MEAM (force field) predicts that Fe5Co2Ni (P42/mmc) has a VRH shear modulus G of 70.63 GPa, an aggregate Young's modulus Y (VRH) of 189.3 GPa, a highest zone-center phonon frequency of the computed cell of 298.7 cm^-1, a total energy with respect to the I4/mmm-ordered phase of 10.37 meV/atom, a Voigt-Reuss-Hill Poisson ratio ν$_{VRH}$ of 0.341 and a polycrystalline P-wave velocity of 5.984 km s⁻¹.
PBEsol gives Co$_{4}$Ni$_{5}$In (P4/mmm) a net magnetic moment μ of 0.97 μB per atom.
PBEsol+DMFT predicts that CrMn$_{2}$Br$_{6}$ (C2/m) has a largest screened d-shell local moment in the paramagnetic phase of 4.869 Bohr magnetons and a largest equal-time local magnetic moment of any d shell of 4.882 Bohr magnetons.
r2SCAN predicts that Pd$_{4}$CoNi$_{4}$ (I4/mmm) has an average volume per atom of 12.7 Å³/atom.
r2SCAN gives CoPd$_{3}$ (Cmmm) a net magnetic moment μ of 0.78 μB per atom. Experimentally, CoPd3 (alloy, Fm-3m) has a saturation moment per atom of 0.85 μB (magnetic induction).
HSE06 predicts that CsNa$_{2}$TaSe$_{3}$O (Cm) (at 2 GPa) has a calculated minimum direct band gap of 3.567 eV and a directional harmonic mean hole mass ⟨1/m$_{h}$*⟩⁻¹ of 1.044 m_e.
evGW0@r2SCAN predicts that SiGe (P$\bar{6}$m2) (-1.5% biaxial strain in the (10-10) plane) has a calculated minimum direct band gap of 1.326 eV.
HSE06 gives CaNi$_{2}$As$_{2}$ (P4/nmm) a calculated energy band gap of 0.00 eV. Measurements on CaNi2As2 (I4/mmm) find a band gap of 0 eV (a metal, no gap).
r2SCAN gives Sc2C (P-3m1) (-2.25% biaxial strain in the (0001) plane, other dimensions held) a density of states within about 0.2 eV of the Fermi energy of 0.708 states/eV per atom, a ⟨v$_{F}$⟩ of 2.272 10⁵ m/s, a strain energy of 15.11 meV/atom and a half-trace of the in-plane stress tensor (compression negative) of -6.304 GPa.
HSE06 gives MgAg2SnTe3Se (Ama2) (remark: doubtful: it includes the strain energy of another functional's geometry) an energy measured from that of the Cm ordering with an unlike-pair fraction of 50% of 3.474 meV/atom.
r2SCAN gives LuPt5 (P6/mmm) an average volume per atom of 17.9 Å³/atom.
r2SCAN gives SrMg$_{2}$Sb$_{2}$O$_{8}$ (P$\bar{3}$) an average volume per atom of 17.2 Å³/atom.